Simulation summary

Ta$_{2}$BaKO$_{6}$ (Fm$\bar{3}$m) by vdW-DF3-opt1 -> volume per atom 13.1 Å³ per atom
TiLi$_{2}$K$_{2}$Se$_{4}$ (C222) by GGA-PBEsol -> volume per atom 26.3 Å³ per atom
In$_{3}$NaP$_{2}$Te$_{2}$ (P$\bar{4}$m2) by r²SCAN -> volume per atom 31.3 Å³ per atom
Sn$_{7}$Ge$_{4}$Pb (P3m1) by r²SCAN -> volume per atom 31.5 Å³ per atom
Cr$_{2}$LaSi$_{2}$ (I4/mmm), under uniaxial strain of +1.6% in the [110] direction by GGA-PBEsol -> volume per atom 17.4 Å³ per atom
CdBa$_{2}$Te$_{3}$ (Pnma) by MACE-MPA-0 (machine-learned potential) -> volume per atom 38.8 Å³ per atom; vs observed: volume = 37.20 Å³/atom (293 K, diffraction)
Ti$_{3}$HfGe$_{2}$ (P$\bar{3}$m1) by GGA-PBEsol -> volume per atom 16.2 Å³ per atom
Ni$_{4}$TaZrTe$_{6}$ (Pm) by rev-vdW-DF2 -> volume per atom 23.1 Å³ per atom